First-principles data

Task: estimate the HISS result for ReTa₃S₆Se₂ in Imm2 (biaxially strained by -3% in the (010) plane).
Answer: N(E) within ~0.4 eV of EF 0.264 states/eV per atom

Task: estimate the rev-vdW-DF2 result for SnHfS₂Se₂ in P3̄m1.
Answer: formation energy from the elements -0.93 eV/atom

Q: What does r2SCAN give for titanium orthosilicate in F4̄3m?
A: The electron band mass is 3.78 m₀.

Q: What does PBEsol give for Sn₃Ag₂Au₂ in Amm2?
A: The crystallographic density Dx is 10.74 g/cm3, the ⟨dNN⟩ is 2.821 angstrom, the lattice parameter a is 4.127 angstrom, the unit-cell parameter b is 4.185 angstrom, the lattice parameter c is 17.30 angstrom and the ⟨d⟩ from the Au site to its 10 NNs is 2.917 angstrom.

Q: What does rVV10 give for SiH4 in I-43m?
A: The hole conductivity effective mass (directional harmonic mean) is 1.225 m₀.

Q: What does PBEsol give for V4InC2As in P-6m2?
A: The formation energy from the elements is -0.54 eV/atom.

Task: estimate the GW (G₀W₀@r2SCAN) result for C14H4Se12 in P-1.
Answer: computed Eg (direct) 2.354 eV

Task: estimate the Stillinger-Weber (force field) result for Zn₃HgSe₃Te in P3m1.
Answer: lowest zone-centre optic mode frequency (negative when imaginary) 37.69 cm-1

Q: What does EAM (force field) give for Au₂Ni in Cmmm (atomic ordering with Cmmm symmetry) (remark: doubtful: it relaxed to a cell whose proportions differ from the given one's by over 8%)?
A: The shear sound speed (polycrystalline) is 1.516 km s⁻¹ and the θD from elastic constants is 206.2 K.

Task: estimate the HSE06 result for W₃ZrO₈ in Cm (fixed ZrTi₃O₈ cell).
Answer: computed E_gap 0.00 eV

Q: What does AM05 give for silver indium sulfide in Pmn2₁?
A: The N(E) within ~0.4 eV of EF is 0.073 states/eV per atom.

Task: estimate the vdW-DF-cx result for TiBrI2 in Ama2 (+3% uniaxial strain along [010], other dimensions held) (remark: doubtful: the k-mesh, or the interpolation on it, may be too coarse).
Answer: net spin moment 0.12 μB/atom

Q: What does LAK give for Na₆BaP in R3̄m?
A: The N(E) within ~0.2 eV of EF is 0.471 states/eV per atom.

Experiment gives FePt (P4/mmm) a volume of 13.80 Å³/atom (diffraction).
Task: estimate the PBEsol result for L10 FePt in P4/mmm.
Answer: cell volume per atom 13.4 A^3/atom

Q: What does HSE06+D3 give for CBrN in P4/nmm?
A: The computed Eg (direct) is 6.762 eV.

Task: estimate the LDA result for WSnS4 in Cm.
Answer: N(E) within ~0.2 eV of EF 0.354 states/eV per atom

Task: estimate the LDA result for IrHf₅ in Cmmm (under 4 GPa).
Answer: N(E) within ~0.2 eV of EF 1.263 states/eV per atom

Task: estimate the LDA result for Cu₇W in Fm3̄m.
Answer: N(E) within ~0.2 eV of EF 1.039 states/eV per atom

Q: What does r2SCAN give for Ni₂Fe₇ in P3̄m1?
A: The net spin moment is 2.36 μB/atom.

Task: estimate the PBEsol+U result for VTiO₄ in Pmc2₁.
Answer: computed E_gap 1.44 eV

Q: What does r2SCAN give for Al4GaNP4 in Imm2 (+2% uniaxial strain along [001])?
A: The lattice parameter a is 3.715 angstrom, the unit-cell parameter b is 18.64 angstrom, the lattice parameter c is 5.300 angstrom, the crystallographic density Dx is 2.856 g/cm3, the ⟨dNN⟩ is 2.191 angstrom and the distance from gallium to the closest atom in its first coordination shell is 2.179 angstrom.

Task: estimate the OFR2 result for RuMoGe in P6̄m2.
Answer: formation energy from the elements -0.13 eV/atom

Q: What does mBEEF give for Ti4MoCN2 in P-6m2?
A: The cell volume per atom is 11.5 A^3/atom.

Q: What does HSE06 give for gittinsite (ZrCaSi₂O₇)?
A: The formation energy from the elements is -3.26 eV/atom.

Task: estimate the PBEsol result for CuY₂O₄ in I4/mmm.
Answer: N(E) within ~0.2 eV of EF 0.097 states/eV per atom, G_VRH 65.19 GPa, E_VRH 172.1 GPa, single-crystal elastic constant C11 311.2 GPa, single-crystal elastic constant C12 180.7 GPa and single-crystal elastic constant C13 57.99 GPa

Q: What does PBEsol give for AlCo₂Si in Fm3̄m (FM ordering)?
A: The formation energy from the elements is -0.60 eV/atom.

Q: What does r2SCAN give for AgPbSeF in P4/nmm?
A: The K0 is 64 GPa.

Q: What does r2SCAN give for W2MoCo3 in Pmm2 (+2.4% biaxial strain in the (010) plane, other dimensions held) (remark: doubtful)?
A: The strain energy per atom is 26.67 meV per atom.

Q: What does HSE06 give for BiAg₄ in C2/m (remark: without LO-TO splitting)?
A: The highest phonon wavenumber at q = 0 (without LO–TO splitting) is 120 cm-1.

Task: estimate the PBEsol result for CdIn₂SrCl₆ in R3.
Answer: cell volume per atom 29.6 A^3/atom

Task: estimate the WC result for Sc9In2GaN3 in P-3m1 (remark: doubtful: it includes the strain energy of another functional's geometry).
Answer: formation energy from the elements -1.24 eV/atom

Measurements on unstrained Cu2CdSnS4 (tetragonal, I-42m) find a band gap of 1.4 eV.
Task: estimate the HSE06 result for Cu2CdSnS4 in Pmm2 (on the lattice of Cu2CdSnSe4).
Answer: computed Eg (direct) 0.312 eV